First-principles data

Compound	Symmetry	System	Method	Volume per atom [Å3/atom]	experimental value
Bi2SbGaS6	#160	at 6 GPa	SevenNet-l3i5+D3(BJ) (machine-learned potential)	20.7	-
TaAs2	#12	-2% biaxial strain in the (001) plane	MS-B86bl	17.3	-
Cu3MnSe2S2	#35	-	GGA-PBEsol	19.8	-
B6PBi3Sb2	#156	-	r²SCAN	18.3	-
Ga5AlN2As4	#8	-3% uniaxial strain along [001]	r²SCAN	18.1	-
YBO3	#167	-	rSCAN	11.8	YBO3 (Cmcm): volume = 10.89 Å³/atom (diffraction)
BaHgBi	#194	-	GGA-PBEsol	33.6	-
Hf3MoC4	#139	-	GGA-PBEsol	11.6	-
Cd2SnSiAs4	C2	-	PET-OMAD-S (machine-learned potential)	25.8	-
YHfCoGe2	#119	-	GGA-PBEsol	18.1	-
Cd2Zn2S3Te	R3m	-	Stillinger-Weber (force field)	24.0	-
Sr3Ca3Zn2	#25	-	r²SCAN	37.6	-